Crystal & Symmetry & Theory & Result & experiment \\
\hline
NpScMg$_{2}$N$_{4}$ & P2/m, monoclinic & r2SCAN & Np atomic magnetic moment μ(Np) 1.83 Bohr magnetons & - \\
Gd(SH)2Br & P21/m & r2SCAN+rVV10 & Gd atomic magnetic moment μ(Gd) 6.99 Bohr magnetons & - \\
MnCuLa$_{2}$S$_{5}$ & Cmc2$_{1}$, orthorhombic & r2SCAN & Cu atomic magnetic moment μ(Cu) -0.16 Bohr magnetons; Mn atomic magnetic moment μ(Mn) 3.92 Bohr magnetons & - \\
Pu$_{2}$MnNa$_{3}$Te$_{6}$ & C2/m, monoclinic & r2SCAN+rVV10 & Mn atomic magnetic moment μ(Mn) 4.46 Bohr magnetons; Pu atomic magnetic moment μ(Pu) 4.80 Bohr magnetons & - \\
Fe4CoGe2 & R-3m & r2SCAN & Co atomic magnetic moment μ(Co) 1.20 Bohr magnetons; Ge atomic magnetic moment μ(Ge) -0.05 Bohr magnetons & - \\
FeSb2 & I4/mcm & r2SCAN & Fe atomic magnetic moment μ(Fe) 2.84 Bohr magnetons; Sb atomic magnetic moment μ(Sb) -0.04 Bohr magnetons & - \\
MnGe & P6$_{3}$/mmc, hexagonal & r2SCAN & Mn atomic magnetic moment μ(Mn) 3.31 Bohr magnetons; Ge atomic magnetic moment μ(Ge) -0.23 Bohr magnetons & MnGe (B20, P213): ordered moment 1.81 μB (for Mn, neutron powder diffraction) \\
Bi$_{5}$SnLa$_{8}$ & I$\bar{4}$, tetragonal & r2SCAN+rVV10 & Sn atomic magnetic moment μ(Sn) -0.05 Bohr magnetons & - \\
RhFe$_{2}$ & I4/mmm, tetragonal & r2SCAN & Fe atomic magnetic moment μ(Fe) 3.14 Bohr magnetons; Rh atomic magnetic moment μ(Rh) 1.02 Bohr magnetons & - \\
MnSe2 & R-3m & r2SCAN+rVV10 & Mn atomic magnetic moment μ(Mn) 3.27 Bohr magnetons; Se atomic magnetic moment μ(Se) -0.16 Bohr magnetons & MnSe2 (pyrite, Pa-3): ordered moment 5 μB (for Mn) \\
ZrCo4Ni & F-43m & r2SCAN & Zr atomic magnetic moment μ(Zr) -0.38 Bohr magnetons; Co atomic magnetic moment μ(Co) 1.77 Bohr magnetons; Ni atomic magnetic moment μ(Ni) 0.63 Bohr magnetons & - \\
NbNpTlO$_{6}$ & P$\bar{3}$1c, trigonal & r2SCAN+U & Np atomic magnetic moment μ(Np) 1.06 Bohr magnetons; O atomic magnetic moment μ(O) -0.05 Bohr magnetons & - \\